Simulation summary

Mg8S5Se3 (P3m1) / DFT (PBEsol) / formation enthalpy -1.3 eV atom⁻¹
B4 Cr1 Sm1 (Pbam, #55) / DFT (PBE) / formation enthalpy -0.6 eV atom⁻¹
Sn1 Te4 W1 (Pmn21, #31) / rev-vdW-DF2 / formation enthalpy 0.0 eV atom⁻¹
Ag1 Co1 W4 (R-3m, #166) / DFT-LDA (remark: doubtful: it includes the strain energy of another functional's geometry) / formation enthalpy 0.8 eV atom⁻¹
Mo1 Se8 Ta1 W2 (Pmm2, #25) / DFT-LDA (remark: doubtful: it includes the strain energy of another functional's geometry) / formation enthalpy -0.7 eV atom⁻¹
Ga4AsSb3 (Amm2) / PET-OMAD-S (machine-learned potential) / formation enthalpy -0.2 eV atom⁻¹
Ge2 Pd1 Pt3 Si2 (Pm, #6) / RPBE (remark: doubtful: it includes the strain energy of another functional's geometry) / formation enthalpy -0.5 eV atom⁻¹
Mo2 S1 Se2 Te1 (Pm, #6) / rev-vdW-DF2 / formation enthalpy -0.6 eV atom⁻¹
Ga1 Ge2 S5 Sb1 (P3m1, #156) / r²SCAN+rVV10 (remark: doubtful: it includes the strain energy of another functional's geometry) / formation enthalpy -0.4 eV atom⁻¹
Ge1 O7 Sc2 Si1 (Cm, #8) / DFT (r2SCAN) / formation enthalpy -3.1 eV atom⁻¹
Al2 Bi1 La3 O9 (P4/mmm, #123) / DFT-LDA (remark: doubtful: it includes the strain energy of another functional's geometry) / formation enthalpy -3.0 eV atom⁻¹
Hf2 O8 Si1 W1 (I-4m2, #119) / DFT (r2SCAN) / formation enthalpy -3.0 eV atom⁻¹
Co1 Ni1 Pt4 Ru2 (R-3m, #166) / DFT (PBEsol) / formation enthalpy 0.3 eV atom⁻¹
Hf3 Mo1 N2 (Cc, #9) / DFT (PBE) / formation enthalpy -1.1 eV atom⁻¹
Mo1 O6 Re1 (Amm2, #38) / rVV10 / formation enthalpy -1.9 eV atom⁻¹
WZr4C5 (R-3m) / DFT (PBEsol) / formation enthalpy -0.7 eV atom⁻¹
SiGe (Cm) / DFT (PBE) / formation enthalpy 0.0 eV atom⁻¹
NbCr3C4 (Pmmm) / DFT (PBE) / formation enthalpy 0.0 eV atom⁻¹
moissanite-6H (SiC), initialized in form 2 of P63mc / PBE+D3(BJ) (remark: doubtful: it includes the strain energy of another functional's geometry) / formation enthalpy -0.3 eV atom⁻¹; vs observed: formation enthalpy = -65.2 kJ/mol (6H, 298 K)
ordered W0.5Mo0.5O3 (P4/mmm, #123) / DFT-LDA (remark: doubtful: it includes the strain energy of another functional's geometry) / formation enthalpy -2.3 eV atom⁻¹
Ag1 In1 Te2 (R3m, #160) / rSCAN (remark: doubtful: it includes the strain energy of another functional's geometry) / formation enthalpy -0.3 eV atom⁻¹; vs observed: Ag1 In1 Te2 (I-42d): formation enthalpy = -115 kJ/mol (at 298 K, by electromotive force measurements)
Al2 Cu1 (P-3m1, #164) / PET-OMat-S (machine-learned potential) / formation enthalpy -0.1 eV atom⁻¹; vs observed: Al2 Cu1 (θ, I4/mcm): formation enthalpy = -40.2 kJ/mol, or -0.139 eV/atom
ordered Ge0.25Si0.75O2 (C2, #5) / DFT (r2SCAN) (remark: doubtful: it includes the strain energy of another functional's geometry) / formation enthalpy -2.7 eV atom⁻¹
Ge2 Nb1 O6 Zr1 (Pmm2, #25) / DFT (PBEsol) / formation enthalpy -2.1 eV atom⁻¹